We ran PBE on bismuth manganese aluminum oxide (Bi$_2$MnAlO$_6$) in P4/mmm, no. 123 (at p = 8 GPa) (remark: doubtful) and found that its magnetic moment is 0.36 μB per atom.
When ordered CuCrP$_{0.5}$As$_{0.5}$ in P4mm, no. 99 ([110]–[001] shear strain: +1.8%) is calculated with LDA, the magnetic moment is 0.03 μB per atom.
We ran PBE on EuCuO2 in R-3m and found that its magnetic moment is 1.50 μB per atom.
When stannite copper iron tin sulfide (ε_[110] = +4.5%, uniaxial) is calculated with r²SCAN, the magnetic moment is 0.50 μB per atom.
We ran RPBE on MnAs2O6 in P-31m and found that its magnetic moment is 0.56 μB per atom.
We ran r²SCAN+rVV10 on FeSbO4 in F222 (+2.4% biaxial strain in the (100) plane, other dimensions held) and found that its magnetic moment is 0.00 μB per atom.
When hexagonal FeTe in P63/mmc (started as Pnma) is calculated with LAK, the magnetic moment is 1.14 μB per atom.
We ran PBE on potassium hexafluoroiridate(IV) in P-3m1, no. 164 and found that its magnetic moment is 0.11 μB per atom.
We ran PBE on the Dy-Pt-Bi compound DyPtBi in F-43m, no. 216 ((001) plane strained biaxially by -1.5%) (remark: doubtful: the cells may be in different spin or electronic states, so their differences needn't come from the stated change) and found that its magnetic moment is 1.59 μB per atom.
In experiments on unstrained Mn3AlC (Pm-3m), the saturation moment per atom is 0.726 μB (powder, 77 K, Faraday balance). We ran PBEsol on Mn3AlC in Pm-3m (-2.4% uniaxial strain along [110]) and found that its magnetic moment is 0.78 μB per atom.
We ran LDA on the Fe-Mn-Ni compound Fe$_2$MnNi$_2$ in R-3m, no. 166 (remark: doubtful) and found that its magnetic moment is 0.54 μB per atom.
We ran PBE0 on CCoTS in Fmm2, no. 42 and found that its magnetic moment is 0.00 μB per atom.
When the Co-Pd-Ni compound Co$_2$PdNi in P2$_1$/m, no. 11 is calculated with PBEsol, the magnetic moment is 1.10 μB per atom.
We ran r²SCAN on Li2MnVO5 in P4/nmm and found that its magnetic moment is 0.44 μB per atom.
In experiments on unstrained MnB2 (AlB2 type, P6/mmm), the saturation moment per atom is 0.0833 μB (bulk magnetic measurements). When manganese diboride in P6/mmm, no. 191 ([11-20]–[0001] shear strain: +4.5%) is calculated with SCAN (remark: not the ground state), the magnetic moment is 0.71 μB per atom.
We ran r²SCAN on copper titanium oxide (Cu$_2$TiO$_4$) in Fd-3m, no. 227 (at p = 10 GPa) and found that its magnetic moment is 0.29 μB per atom.
When lutetium nickel carbide (LuNi$_2$C) in P6$_2$22, no. 180 is calculated with PBE, the magnetic moment is 0.00 μB per atom.
We ran PW91 on the Mn-Pt-Ni compound MnPtNi$_2$ in Pmm2, no. 25 ((010) plane strained biaxially by -2.4%) and found that its magnetic moment is 1.17 μB per atom.
We ran PBE on a nanosheet of aluminum vanadium telluride (AlVTe$_4$) and found that its magnetic moment is 0.00 μB per atom.
We ran PBEsol on the Ba-Mn-Sn compound BaMnSn$_2$ in I4/mmm, no. 139 and found that its magnetic moment is 0.00 μB per atom.
When Fe2Co3Pd3 in P-4m2 (on the lattice of Fe2Co3Ni3) is calculated with PBE, the magnetic moment is 1.44 μB per atom.
When vanadium niobium oxide (VNbO$_4$) in I-4m2, no. 119 (under biaxial strain of +1% in the (100) plane, other dimensions fixed) is calculated with PBEsol, the magnetic moment is 0.31 μB per atom.
We ran vdW-DF2 on RbTiOSe in Pmm2, no. 25 and found that its magnetic moment is 0.25 μB per atom.
When the Gd-Pd-Zn compound Gd$_{11}$Pd$_4$Zn$_9$ in Cmmm, no. 65 is calculated with PBE+U, the magnetic moment is 3.42 μB per atom.